Calculated properties

Compound; Symmetry; Case; Theory; Result; measured
Nb2Ge; P-62m; -; HSE06; average volume per atom 16.9 Å³/atom; -
Sc3Pd2Al3Si; P-62m, hexagonal; -; PET-OMAD-S (machine-learned potential); formation energy -0.76 eV/atom; -
GaBr2I; C2/m, monoclinic; -; LDA; lowest zone-center optical phonon frequency (negative if imaginary) 26.90 1/cm; -
tellurium trioxide; R-3c, rhombohedral; -; rMS-RPBEl; average volume per atom 12.2 Å³/atom; volume 11.35 Å³/atom (diffraction)
KHg2InSe4; I222; -; PET-OMat-S+D3(BJ) (machine-learned potential); lowest zone-center optical phonon frequency (negative if imaginary) 28.23 1/cm; -
Pt3Pd3Ag3AlIn2; Cmm2, orthorhombic; -; PBEsol; elastic Debye temperature θD 263.5 K; -
Si2CGe; Fmm2; -; BEEF-vdW; average volume per atom 16.7 Å³/atom; -
MnC2; P6/mmm; on the lattice of MnB2; HSE06; net spin moment 0.00 μB per atom; -
CuAu2PdIn; P3m1, trigonal; -; SevenNet-0 (machine-learned potential); "Voigt–Reuss–Hill shear modulus 12.64 GPa; VRH Young's modulus 36.45 GPa; elastic tensor component C11 130.8 GPa; elastic tensor component C12 109.1 GPa; elastic tensor component C13 77.33 GPa; elastic tensor component C33 157.6 GPa"; -
Ca3Cd2Cu2As4; P-3m1, trigonal; (11-20)-plane biaxial strain: -2.25%; HSE06; average volume per atom 21.2 Å³/atom; -
ZnInAlSeS3; P1, triclinic; -; r2SCAN; formation energy -0.99 eV/atom; -
NbRh; Cmmm, orthorhombic; -; vdW-DF-cx; "density of electronic states g(E) within roughly 0.2 eV on either side of the Fermi level 0.922 states/eV per atom; mean Fermi velocity ⟨vF⟩ 3.897 10⁵ m/s"; -
PdCuMg2; P4/mmm, tetragonal; -; r2SCAN; average volume per atom 15.5 Å³/atom; -
Sn2PbSi5; P-42m, tetragonal; -; SevenNet-0 (machine-learned potential); lowest zone-center optical phonon frequency (negative if imaginary) 55.66 1/cm; -
NaAcSbH; P-6m2; -; r2SCAN; largest normal-mode wavenumber at the simulation cell's Brillouin-zone center 851.3 1/cm; -
Ca2AgO6I; R3, rhombohedral; uniaxially strained by +1.5% along [1-100]; MACE-MPA-0+D3(BJ) (machine-learned potential); average volume per atom 14.3 Å³/atom; -